Formula & Symmetry & Case & Method & V/N [Å³/atom] & experiment \\
\hline
CsCl-type AuMg & - & - & EAM (force field) & 19.1 & volume 17.48 Å³/atom (diffraction) \\
Cd$_{2}$SrP$_{2}$ & C2/m, #12 & - & PET-OMAD-S (machine-learned potential) & 23.1 & - \\
cubic SrCl$_{2}$ & - & - & DFT-PBE & 29.0 & volume 28.23 Å³/atom (diffraction) \\
O3-CoNaO$_{2}$ & - & +0.5% biaxial strain in the (0001) plane & PET-OMAD-S (machine-learned potential) & 9.4 & - \\
rock-salt AgCl & - & - & DFT (LDA) & 19.2 & volume 21.33 Å³/atom (diffraction) \\
GaBPSb & P3m1, #156 & -3% uniaxial strain along [0001] & DFT-PBE & 19.3 & - \\
Al2PAs & P3m1 & +3.6% biaxial strain in the (0001) plane & DFT-PBEsol & 22.8 & - \\
zinc-blende AlAs & F-43m & +1.6% uniaxial strain along [001] & DFT-PBEsol & 23.0 & unstrained AlAs (F-43m): volume 22.67 Å³/atom (diffraction) \\
VTaNbC3 & I4mm & - & MACE-MPA-0 (machine-learned potential) & 10.7 & - \\
NiAsS & P2$_{1}$3, #198 & - & DFT (LDA) & 14.4 & volume 15.34 Å³/atom (diffraction) \\
Li$_{2}$MgO$_{2}$ & P-3m1, #164 & - & PBE+D3(BJ) & 8.3 & - \\
ordered ZnTe$_{0.5}$S$_{0.5}$ & P-4m2, #115 & - & WC & 23.9 & - \\
TiSiC$_{2}$ & P-4m2, #115 & - & DFT-PBEsol & 11.6 & - \\
MgZn2O3 & I4/mmm & - & DFT-PBEsol & 9.6 & - \\
ordered Sc$_{0.5}$Al$_{0.5}$N & R3m, #160 & - & SevenNet-0+D3(BJ) (machine-learned potential) & 12.2 & - \\
Mg$_{2}$BaSb$_{2}$ & P-3m1, #164 & - & DFT (LDA) & 30.6 & volume 31.92 Å³/atom (diffraction) \\
hexagonal diamond Si & P6$_{3}$/mmc, #194 & - & PET-MAD-S 1.6 (machine-learned potential) & 20.2 & Si (Fd-3m): volume 20.02 Å³/atom (diffraction) \\
δ-HAlO$_{2}$ & Pmn2$_{1}$, #31 & -1.5% biaxial strain in the (001) plane & MACE-MPA-0 (machine-learned potential) & 7.1 & unstrained HAlO2 (Pmn21): volume 7.05 Å³/atom (diffraction) \\
hexagonal ReB$_{2}$ & - & at 8 GPa & PET-MAD-S 1.6 (machine-learned potential) & 8.8 & ReB2 (P63/mmc) at ambient pressure: volume 9.08 Å³/atom (diffraction) \\
alpha-Sn & Fd-3m, #227 & -1.6% uniaxial strain along [110] & GFN1-xTB (tight binding) & 34.2 & unstrained Sn (Fd-3m): volume 34.19 Å³/atom (diffraction) \\
ε-TaN & P-62m, #189 & at 9 GPa & DFT-r2SCAN & 11.1 & TaN (P-62m) at ambient pressure: volume 11.34 Å³/atom (diffraction) \\
ordered Sn$_{0.5}$Ge$_{0.5}$O$_{2}$ & I4$_{1}$md, #109 & - & rigid-ion Morse (force field) & 10.7 & - \\
hcp Mg & - & - & LAK & 22.3 & volume 23.79 Å³/atom (diffraction) \\
Pb$_{2}$MgS$_{2}$Se & I4/mmm, #139 & - & DFT-PBE & 25.5 & - \\